Calculated properties

| crystal | space group | system | method | remark | result | lab value |
|---|---|---|---|---|---|---|
| In$_{9}$AgNi$_{5}$ | P31m | - | PBEsol | - | density of electronic states g(E) within roughly 0.4 eV on either side of the Fermi level 0.312 states/eV per atom | - |
| InTi$_{4}$N$_{3}$ | P6$_{3}$/mmc | $\mathrm{P_{N}}$ defect (site 2 of 2), 4.17% P | HSE06 | - | calculated E$_{LUMO}$ − E$_{HOMO}$ 0.000 eV | - |
| GaAl2N3 | C2/m | (100) surface, 12.3 Å film | HSE06 | - | calculated lowest direct bandgap 3.281 eV | GaAl2N3 (alloy, P63mc): band gap = 4.87 eV (film, optical transmittance and reflectance) |
| Nb$_{2}$Ta$_{3}$N$_{5}$ | P$\bar{6}$m2 | neutral $\mathrm{N_{i}}$ defect, 40-atom cell, from the pure elements | PBEsol | - | defect formation enthalpy ΔH$_{f}$ 4.30 eV | - |
| Ba8Au2P | C2/m | - | MACE-MPA-0 (machine-learned potential) | - | lowest optical phonon frequency at Γ (imaginary shown as negative) 25.93 cm-1 | - |
| (100) AmOCl surface | P4/nmm | 7.9 Å film | r²SCAN | - | net spin moment 2.00 μB per atom | - |
| Bi2SSe2 | C2/m | - | r2SCAN+D3(BJ)-ATM+SOC | - | cell volume per atom 28.0 Å³/atom | - |
| YIrGe | Pnma | (010) surface, 8.5 Å film | HISS | - | calculated E$_{g}$ 0.00 eV | - |
| CsRb2Na15As6 | P31m | - | r²SCAN | - | median energy of optical transitions 2.901 eV; enthalpy of mixing ΔH$_{mix}$ from the P3m1 end members RbNa$_{5}$As$_{2}$ and CsNa$_{5}$As$_{2}$ 1.820 meV atom⁻¹ | - |
| LaPt3PdB | P-31m | - | MS0 | - | density of electronic states g(E) within roughly 0.4 eV on either side of the Fermi level 0.342 states/eV per atom | - |
| (10$\bar{1}$0) Zn$_{6}$S$_{5}$Se surface | P31m | 5.7 Å film | PBEsol | - | ionization potential (IP) 6.13 eV | - |
| RhCs$_{3}$F$_{6}$ | R$\bar{3}$ | $\mathrm{Ba_{Cs}}$ defect (site 1 of 2), 1 in 9 | SOGGA11 | doubtful | total spin magnetic moment of the cell 1 μ_B; largest local magnetic moment (spin contribution) 0.394 μ_B | - |